DFT results

Compound  Space group  Case  Theory  Remark  Result  measured
MgZnO2  P3m1, no. 156  neutral Va_Zn, 36-atom cell, chemical potentials of the pure elements  GGA-PBEsol  -  E_f 5.78 eV  -
Fe2B  I4/mcm, no. 140  neutral Va_B, boron-rich, 24 atoms/cell  r²SCAN  doubtful: it includes the strain energy of another functional's geometry  E_f 1.58 eV  -
HfCoSi  F-43m, no. 216  (110) face, 8.2 Å thin film  GGA-PBE  -  average nearest-neighbor distance ⟨d_NN⟩ 2.378 Å; film thickness measured between the outermost atomic centers 6.183 Å; separation of the closest pair of atoms 2.340 Å  -
CoAuSi2  Pmn21, no. 31  neutral Va_Au, 32-atom cell, chemical potentials of the pure elements  PET-OMat-S (machine-learned potential)  -  E_f 0.13 eV  -
AuCuSnBi  P3m1, no. 156  -  GGA-PBE  -  unit-cell edge length a 4.441 Å; lattice parameter c 5.384 Å; mass per unit volume 10.62 g/cc; average nearest-neighbor distance ⟨d_NN⟩ 2.739 Å; separation of the closest pair of atoms 2.633 Å  -
SiGe  P-3m1  neutral Ge-on-Si antisite, 36-atom cell  GGA-PBE  -  average outward relaxation of the first-neighbor shell around the defect 0.043 Å; max. displacement of host atoms 0.049 Å  -
clinopyroxene MgGeO3  C2/c  (001) surface, 7.7 Å film  PBE+D3(BJ)  -  electron affinity 4.85 eV  -
NaCl-type LiI  -  (110) face, 6.4 Å thin film  HSE06@PBE  -  computed E_g (direct) 4.115 eV  bulk LiI (Fm-3m): band gap 5.9 eV
4H(b)-TaSe2  -  isolated sheet, 4 layers thick  r2SCAN+D3(BJ)  doubtful: differences from other cells or methods may come from unequal k-meshes, smearings or other settings  cleaving energy 0.46 J/m²  -
PbGe2SeTe2  P3m1, no. 156  neutral Se_Te (6-fold site), 24-atom cell, chemical potentials of the pure elements  rev-vdW-DF2  -  E_f -0.21 eV  -
AgIn  -  (100)-cut slab, thickness ≈ 7 Å, indices referred to the ordered cell  rev-vdW-DF2  -  workfunction 4.29 eV  -
rutile VO2  P42/mnm  (001) surface, 4.1 Å film  WC  -  average DOS within approximately ±0.2 eV of the Fermi level 0.646 states/eV per atom  -
FeAl2B6  R-3m, no. 166  -  SevenNet-0 (machine-learned potential)  -  elastic stiffness coefficient c44 20.42 GPa; Hill-averaged Poisson ratio 0.369  -
MnRh2Pd2In  Pm, no. 6  -  AM05  doubtful: it includes the strain energy of another functional's geometry  formation energy per atom -0.21 eV atom⁻¹  -
Ga2AlN3  Cm, no. 8  neutral Cu_i, 36-atom cell, chemical potentials of the pure elements  r2SCAN+D4  doubtful: it includes the strain energy of another functional's geometry  E_f 6.49 eV  -
thenardite (Na2SO4)  Fddd  (010) surface, 7.3 Å film  GGA-PBEsol  -  average nearest-neighbor distance ⟨d_NN⟩ 1.723 Å; film thickness measured between the outermost atomic centers 6.636 Å; separation of the closest pair of atoms 1.480 Å  -
TaReSi4  P-1  -  GGA-PBE  -  unit-cell edge length a 3.227 Å; b-axis length 4.576 Å; lattice parameter c 6.498 Å; mass per unit volume 9.558 g/cc; average nearest-neighbor distance ⟨d_NN⟩ 2.636 Å; average nearest-neighbor distance around Ta (CN = 10) 2.651 Å  -
rutile MnF2  P42/mnm  -  GGA-PBEsol  not the ground state  mean atomic volume 13.0 A^3/atom  volume 13.10 Å³/atom (diffraction)
bixbyite Gd2O3  -  Cl_O, 1 out of 24  r2SCAN+D4  -  total spin magnetic moment of the cell 113 μ_B; largest local magnetic moment (spin contribution) 6.885 μ_B  -
zinc blende AlP  F-43m, no. 216  (110) face, 9.7 Å thin film  HSE06  -  ionization potential (IP) 6.23 eV  -
rock-salt InN  Fm-3m  (001) surface, 11.6 Å film  PW91  doubtful  average DOS within approximately ±0.2 eV of the Fermi level 0.122 states/eV per atom  -
Ga8TeSSe6  Cm, no. 8  -  LDA  doubtful: it includes the strain energy of another functional's geometry  Ga4TeSe3–Ga4SSe3 mixing energy (Cm endmembers as reference) 3.620 meV atom⁻¹  -
In2CTe  R3m, no. 160  (11-20) face, 6.0 Å thin film  GGA-PBE  -  average nearest-neighbor distance ⟨d_NN⟩ 2.354 Å; film thickness measured between the outermost atomic centers 4.798 Å; separation of the closest pair of atoms 2.140 Å  -
Ga3AlIn2N6  P31m, no. 157  (10-10) face, 4.9 Å thin film  GGA-PBEsol  -  ionization potential (IP) 5.19 eV  -